Calculated properties

Task: estimate the optPBE-vdW result for CrTe2 (chromium ditelluride) (No. 63).
Answer: largest atomic spin magnetic moment 2.239 Bohr magnetons

Task: estimate the PBEsol+SOC result for CdMn2TiO6 (R3).
Answer: largest atomic spin magnetic moment 4.309 Bohr magnetons and largest orbital moment magnitude on any atom 0.021 Bohr magnetons

Q: What does r²SCAN+rVV10 give for ZnMnHg2S2Se2 (No. 1) (+1.5% (001) biaxial strain)?
A: The largest atomic spin magnetic moment is 4.378 Bohr magnetons.

Q: What does MS0 give for AgGdTe2 (No. 113)?
A: The largest atomic spin magnetic moment is 6.861 Bohr magnetons.

Q: What does r2SCAN meta-GGA give for NdCsS2 (No. 194) (pressure: 3 GPa)?
A: The largest atomic spin magnetic moment is 2.997 Bohr magnetons.

Task: estimate the vdW-DF-C09 result for Zn3Ni3Si (No. 166) (lattice parameters set to Ni3Zn3Ga values).
Answer: largest atomic spin magnetic moment 0.000 Bohr magnetons

Task: estimate the AM05+U result for NiCu2SiO4 (No. 10) (under uniaxial strain of +1.6% in the [001] direction, other dimensions fixed).
Answer: largest atomic spin magnetic moment 1.742 Bohr magnetons, strain energy per atom 3.329 meV per atom and uniaxial stress (+ tensile, − compressive) 7.327 GPa

Task: estimate the HSE06 hybrid DFT result for Zn2BeMnO4 (No. 121) (lattice parameters set to MgBeZn2O4 values).
Answer: largest atomic spin magnetic moment 4.220 Bohr magnetons

Task: estimate the DFT (PBEsol) result for ordered CuSn0.5Si0.5O3 (No. 25) (applied [100]–[010] shear of +2.25%) (remark: not the ground state; doubtful: it relaxed to a cell whose proportions differ from the given one's by over 8%).
Answer: largest atomic spin magnetic moment 0.608 Bohr magnetons, strain energy per atom 0.468 meV per atom and shear stress σs 0.556 GPa

Q: What does r2SCAN meta-GGA give for AlCrBi2O6 (No. 146) (lattice parameters set to Bi2CrGaO6 values)?
A: The largest atomic spin magnetic moment is 2.558 Bohr magnetons.

Task: estimate the r²SCAN+rVV10 result for SnCoAg2S4 (No. 121) (+1.6% biaxial (100) strain at constant perpendicular cell length).
Answer: largest atomic spin magnetic moment 2.462 Bohr magnetons

Q: What does M08-SO give for MgMnC2O6 (R-3) (-1.5% biaxial strain in the (10-10) plane, other dimensions held)?
A: The largest atomic spin magnetic moment is 4.592 Bohr magnetons.

Q: What does HSE06 hybrid DFT give for rhombohedral vanadium sesquioxide (-3.6% biaxial (10-10) strain at constant perpendicular cell length)?
A: The largest atomic spin magnetic moment is 1.623 Bohr magnetons, the strain energy per atom is 45.81 meV per atom and the mean biaxial stress (tension positive) is -21.73 GPa.
When unstrained V2O3 (R-3c) is measured, the ordered moment is 1.2 μB (for V).

Task: estimate the optPBE-vdW result for MgMnO3 (R-3) (remark: not the ground state).
Answer: largest atomic spin magnetic moment 2.757 Bohr magnetons
In the lab, it shows an ordered moment of 2.527 μB (for Mn, 3 K, powder neutron diffraction).

Task: estimate the PBEsol+U+SOC result for NiSiO3 (nickel metasilicate) (No. 148) (under uniaxial strain of -2.25% in the [0001] direction, other dimensions fixed).
Answer: largest atomic spin magnetic moment 1.751 Bohr magnetons and largest orbital moment magnitude on any atom 0.170 Bohr magnetons

Q: What does GAM give for MoKCs2BrF5 (No. 107) (-1.5% (001) biaxial strain)?
A: The largest atomic spin magnetic moment is 2.630 Bohr magnetons, the strain energy per atom is 1.196 meV per atom and the mean biaxial stress (tension positive) is -0.448 GPa.

Q: What does Hartree-Fock give for nickel orthosilicate spinel?
A: The largest atomic spin magnetic moment is 1.903 Bohr magnetons.
When Ni2SiO4 (Pnma) is measured, the ordered moment is 2.03 μB (for Ni, 2 K, neutron powder diffraction).

Task: estimate the rVV10 result for VMoTe4 (No. 187).
Answer: largest atomic spin magnetic moment 1.013 Bohr magnetons

Q: What does DFT (PBEsol) give for Ba2SrMn2O8 (R-3m) (+1.5% biaxial strain in the (0001) plane, other dimensions held)?
A: The largest atomic spin magnetic moment is 1.440 Bohr magnetons, the strain energy per atom is 3.398 meV per atom and the mean biaxial stress (tension positive) is 2.380 GPa.

Q: What does DFT (PBEsol) give for Mg2V3O8 (P63mc) (on the lattice of Mg2Mo3O8)?
A: The largest atomic spin magnetic moment is 0.808 Bohr magnetons.

Task: estimate the DFT (PBEsol) result for LaFeF6 (Fm-3m) (-0.8% biaxial strain in the (110) plane).
Answer: largest atomic spin magnetic moment 4.053 Bohr magnetons, strain energy per atom 0.933 meV per atom and mean biaxial stress (tension positive) -0.984 GPa

Task: estimate the PBEsol+SOC result for Zn3V (No. 225) (remark: doubtful: differences from other cells or methods may come from unequal k-meshes, smearings or other settings).
Answer: largest atomic spin magnetic moment 2.026 Bohr magnetons

Q: What does PBEsol+SOC give for GaInMnTe4 (No. 82) (remark: not the ground state)?
A: The largest atomic spin magnetic moment is 4.109 Bohr magnetons and the largest orbital moment magnitude on any atom is 0.038 Bohr magnetons.

Task: estimate the LDA+U result for CuCs3F6 (No. 2).
Answer: largest atomic spin magnetic moment 1.089 Bohr magnetons

Q: What does WC give for RuLaBa2O6 (No. 2) (remark: not the ground state)?
A: The largest atomic spin magnetic moment is 1.888 Bohr magnetons.
In experiments on it, the ordered moment is 1.96 μB (powder, for Ru, neutron diffraction).

Task: estimate the HSE06 hybrid DFT result for Ba2OsBiO6 (R-3) (+1.5% uniaxial strain along [1-100]) (remark: not the ground state).
Answer: largest atomic spin magnetic moment 1.694 Bohr magnetons, strain energy per atom 0.968 meV per atom and uniaxial stress (+ tensile, − compressive) 1.765 GPa

Task: estimate the r2SCAN meta-GGA result for VSrP2O8 (No. 12).
Answer: largest atomic spin magnetic moment 0.861 Bohr magnetons

Task: estimate the r²SCAN+D3(BJ) result for Fr2RhF5 (P4/mmm) (-2% biaxial strain in the (001) plane).
Answer: largest atomic spin magnetic moment 0.000 Bohr magnetons, strain energy per atom 2.508 meV per atom and mean biaxial stress (tension positive) -0.901 GPa

Task: estimate the DFT-LDA result for Ag2MnGeS4 (I-4).
Answer: largest atomic spin magnetic moment 3.981 Bohr magnetons

Task: estimate the r²SCAN+SOC result for SrRuTeO6 (P312) (-2.4% uniaxial strain along [0001]).
Answer: largest atomic spin magnetic moment 1.522 Bohr magnetons and largest orbital moment magnitude on any atom 0.031 Bohr magnetons

Q: What does HSE12 give for 1T-vanadium disulfide (No. 164) (applied [11-20]–[0001] shear of +3.38%)?
A: The largest atomic spin magnetic moment is 1.185 Bohr magnetons.

Q: What does HSEsol give for PbCoRuO6 (No. 149)?
A: The largest atomic spin magnetic moment is 1.739 Bohr magnetons.